Calculations on cubic GaPd (Pm-3m, #221) with MACE-MPA-0 (machine-learned potential) yield a highest zone-centre vibration of the computed cell of 177.6 cm⁻¹.
Calculations on trigonal ordered In0.5Al0.5N (P3m1, #156) (+1.6% [1-100] uniaxial strain, lateral dimensions fixed) with TASK yield a calculated band gap of 1.88 eV. In experiments on In0.5Al0.5N (alloy, wurtzite, P63mc), the optical gap is 2.56 eV (film, sputtered on sapphire, degenerate n-type 10^20-10^21 cm-3, Burstein-Moss shifted).
Calculations on monoclinic AlAu2Ag2 (C2/m, #12) with DFT (r2SCAN) yield a volume of 16.9 Å³ per atom.
Calculations on trigonal Ag2SrS2 (P-3m1, #164) with DFT (PBEsol) yield a bulk modulus of 66 GPa.
With DFT (r2SCAN), we obtain for tetragonal Ni2LiP2 (I4/mmm, #139) (+3% equibiaxial strain in (001)) a lattice constant a of 3.851 Å, a lattice constant c of 8.931 Å, a density of 4.670 g/cm³, a mean distance to the nearest neighbour of 2.353 Å, a shortest distance from P to its first shell of neighbours of 2.174 Å and a longest distance from P to its first shell of neighbours of 2.241 Å. When unstrained Ni2LiP2 (I4/mmm) is measured, a = 3.764, c = 9.202 Å (diffraction).
Calculations on tetragonal GaMnV (I4mm, #107) (uniaxially strained by +0.75% along [001]) with hybrid DFT (HSE06) yield a lowest optical phonon at the zone centre (negative if imaginary) of 194.5 cm⁻¹.
Calculations on rhombohedral ordered Ga0.2Al0.8N (R3m, #160) with GAM yield an electron effective mass of 0.28 electron masses.
Calculations on trigonal Ba3P2O2S6 (P-3m1, #164) with DFT (PBEsol) yield a formation energy of -1.72 eV per atom.